Computed values

rigid-ion Morse (force field) gives cubic MgO in F-43m a Voigt–Reuss–Hill shear modulus of 29.96 GPa, an isotropic Young's modulus in the Voigt–Reuss–Hill (VRH) scheme of 83.03 GPa, an elastic stiffness coefficient c11 of 135.6 GPa, an elastic stiffness coefficient c12 of 114.2 GPa and an elastic stiffness coefficient c44 of 57.88 GPa. In experiments on MgO (Fm-3m), the Young's modulus is 300 GPa (298 K). In experiments on MgO (rock salt, Fm-3m), the shear modulus is 130.3 GPa (single crystal, 300 K, Brillouin light scattering with XRD).
DFT-PBEsol gives the (010) surface of HfNb2CN2 in Imm2 (4.4 Å film) a computed bandgap energy of 0.00 eV.
DFT-PBEsol predicts that the (10-10) face of hexagonal Pt2Si (d_slab = 5.6 Å) has a WF of 5.23 eV. In experiments on Pt2Si (I4/mmm), the work function is 5.17 eV (photoemission in ultrahigh vacuum).
DFT-PBEsol predicts that the (11-20) face of trigonal InGa2AlSb4 in P3m1 (d_slab = 8.8 Å) has an ionisation energy of 4.88 eV.
DFT-PBE gives monoclinic AgIn in C2/m an average volume per atom of 21.7 Å³/atom.
PET-OMat-S (machine-learned potential) gives Al substituting for In (site 1 of 3) in In3Ga2N5 in Cm (1 in 9) an energy of substitution of -2.86 eV.
DFT-PBEsol predicts that the (100) face of tetragonal In5P2As2Sb in I-4m2 (d_slab = 8.6 Å) has a mean distance to the closest neighbouring atom of 2.590 Å, a geometric slab thickness excluding atomic radii of 7.829 Å and a minimum interatomic distance of 2.512 Å.
DFT-PBE gives the (001) surface of rutile MoO2 in P42/mnm (6.4 Å film) (remark: doubtful: a missing or small moment may come from starting with too little spin, or none) an average DOS within approximately ±0.2 eV of the Fermi level of 0.314 states/eV per atom.
PBE+D3(BJ) predicts that cubic ordered Zn0.75Cd0.25Se in P-43m has an average volume per atom of 24.0 Å³/atom.
PET-OMat-S (machine-learned potential) gives Li4CaMgSi2 in R3m an enthalpy of formation of -0.24 eV atom⁻¹.
DFT-PBEsol gives the (010) face of orthorhombic NbWMo in Fmm2 (d_slab = 9.0 Å) an E_surf of 3.03 J/m².
SCAN predicts that carbon replacing nitrogen (C_N) in willemite-II Si3N4 (substituted fraction x = 1/16) has a net μ_spin per cell of 1 μ_B and a largest local spin magnetic moment μ_spin of 0.385 μ_B.
PBE0@PBE predicts that the (001) face of monoclinic KSbS2 in C2/c (d_slab = 11.7 Å) has a computed E_g (direct) of 2.826 eV. Experiment gives bulk KSbS2 (C2/c) a band gap of 1.67 eV (polycrystal, 300 K, database entry flagged as not calculated).
DFT-PBEsol gives a (11-20) film of PdAu (about 7 Å thick ({110} on the underlying cubic axes), with Ni for the outermost Pd) a net spin moment of 0.22 μ_B/atom.
revPBE gives tetragonal BiCuSeO in P4/nmm a computed bandgap energy of 0.32 eV. In the lab, it shows a band gap of 0.8 eV (ZrSiCuAs type, indirect).
r²SCAN0 predicts that rhombohedral Sn2ZrTiO6 in R3m has a computed bandgap energy of 4.15 eV.
DFT-PBE gives a (10-10) film of CdSe (ca. 8 Å thick, outermost selenium exchanged for sulfur) an ionisation energy of 5.96 eV.
GW (G₀W₀@PBE) predicts that CsCl-type CsBr has a computed bandgap energy of 6.73 eV. In experiments on it, the band gap is 7.18 eV.
DFT-PBEsol predicts that the (11-20) face of trigonal ordered Sn0.25Si0.75C in P3m1 (d_slab = 8.0 Å) has a computed E_g (direct) of 0.574 eV.
DFT-PBEsol predicts that a neutral oxygen interstitial defect (O_i) in rhombohedral ZrWC2 in R-3m (28-site supercell) has an average DOS within approximately ±0.4 eV of the Fermi level of 0.295 states/eV per atom.
DFT-PBEsol gives trigonal ordered InP0.5As0.5 in P3m1 an a of 4.221 Å, a c-axis length of 6.938 Å, a D_calc of 5.204 g/cm^3, a mean distance to the closest neighbouring atom of 2.572 Å and a minimum interatomic distance of 2.555 Å.
DFT-PBEsol gives the (100) face of tetragonal Al3Sn in I4/mmm (d_slab = 6.4 Å) a computed bandgap energy of 0.00 eV.
DFT-PBE predicts that neutral titanium on the tantalum site (Ti_Ta) (site 1 of 2) in orthorhombic Ta3TiC4 in Pmmm (32-site supercell) (remark: doubtful) has an average DOS within approximately ±0.4 eV of the Fermi level of 0.317 states/eV per atom.
DFT-PBEsol predicts that trigonal MgCdZnO3 in P3m1 (remark: doubtful) has an orientationally averaged electronic relative permittivity ε_r,∞ of 5.077.
DFT-r2SCAN predicts that the (10-10) face of trigonal CsInI2 in P-3m1 (d_slab = 17.9 Å) has a computed E_g (direct) of 2.907 eV.
WC gives tetragonal ordered Hg0.5Cd0.5Te in I-42d a computed bandgap energy of 0.00 eV.
DFT-r2SCAN gives the (001) face of tetragonal Sc2AlN3 in I4/mmm (d_slab = 19.6 Å) an ionisation energy of 3.23 eV.
DFT (LDA) gives a sheet of monoclinic BiSbTe3 in P2/m (1 monolayer) (remark: doubtful: it includes the strain energy of another functional's geometry) an enthalpy of formation of -0.10 eV atom⁻¹.
DFT-PBE gives a (10-10) film of NbN (ca. 8 Å thick) an average DOS within approximately ±0.2 eV of the Fermi level of 0.471 states/eV per atom.
DFT-r2SCAN gives orthorhombic Ti3SiO8 in C222 (remark: doubtful: it includes the strain energy of another functional's geometry) an alloy formation enthalpy from the I41/amd parent compounds TiO2 and SiO2 of 30.97 meV/atom.
DFT-PBE gives a neutral fluorine interstitial defect (F_i) in beta-Ge3N4 in P6_3/m (28-atom simulation cell, N-rich chemical potentials) a defect formation energy of -0.54 eV.
DFT-r2SCAN gives O substituting for N (next to 3 Hf, 2 Ti and 1 Zr) in Hf2ZrTiN4 in P2/m (25% O) an average DOS within approximately ±0.4 eV of the Fermi level of 0.338 states/eV per atom.